Calculated properties

CuAu-ordered Ga2PAs in P-4m2, biaxial ε_∥ = +1.5%, (001) plane; DFT (r2SCAN); mean atomic volume: 22.0 Å³/atom
intermetallic TaIrNiAl in P4mm; SevenNet-0 (machine-learned potential) (remark: doubtful: it relaxed to a cell whose proportions differ from the given one's by over 8%); mean atomic volume: 14.1 Å³/atom
α-dilithium oxide, biaxial ε_∥ = +2%, (001) plane; rigid-ion Morse (force field); mean atomic volume: 8.4 Å³/atom; vs measured: unstrained Li2O (Fm-3m): volume 8.23 Å³/atom (diffraction)
antifluorite Li2Se in Fm-3m, at 6 GPa; DFT-PBEsol; mean atomic volume: 15.3 Å³/atom; vs measured: Li2Se (Fm-3m) at ambient pressure: volume 18.05 Å³/atom (diffraction)
half-Heusler titanium cobalt antimonide, under 2 GPa pressure; PET-OMAD-S (machine-learned potential); mean atomic volume: 16.2 Å³/atom
4H hexagonal metallic silver, biaxial ε_∥ = -4.5%, (0001) plane; DFT-PBE; mean atomic volume: 16.8 Å³/atom; vs measured: unstrained Ag (P63/mmc): volume 18.04 Å³/atom (diffraction)
half-Heusler LiAlSi, biaxial ε_∥ = +1%, (110) plane; MACE-MPA-0 (machine-learned potential); mean atomic volume: 17.5 Å³/atom; vs measured: unstrained LiAlSi (F-43m): volume 17.38 Å³/atom (diffraction)
WC-type tantalum(III) nitride; DFT-PBEsol; mean atomic volume: 10.6 Å³/atom; vs measured: volume 10.78 Å³/atom (diffraction)
B2AlP2As in P3m1; DFT-PBEsol; mean atomic volume: 14.5 Å³/atom
Li2CN2 (dilithium cyanamide) in I4/mmm, +2% uniaxial deformation along [001]; PET-OMAD-S (machine-learned potential); mean atomic volume: 11.7 Å³/atom; vs measured: unstrained Li2CN2 (I4/mmm): volume 11.78 Å³/atom (diffraction)
LaH (lanthanum monohydride) in P6_3/mmc; MACE-MPA-0 (machine-learned potential); mean atomic volume: 18.1 Å³/atom
L12 LaTl3; DFT-PBEsol; mean atomic volume: 27.5 Å³/atom
EuGe2-type calcium disilicide; WC; mean atomic volume: 21.1 Å³/atom; vs measured: volume 22.25 Å³/atom (diffraction)
TlCl (thallium monochloride) in Fm-3m; DFT-PBEsol; mean atomic volume: 31.7 Å³/atom; vs measured: TlCl (Pm-3m): volume 29.68 Å³/atom (diffraction)
β-W-type Nb3In; DFT-PBEsol; mean atomic volume: 18.2 Å³/atom; vs measured: volume 18.64 Å³/atom (diffraction)
Ni3Hf2S2 in R-3m; DFT-PBE; mean atomic volume: 14.8 Å³/atom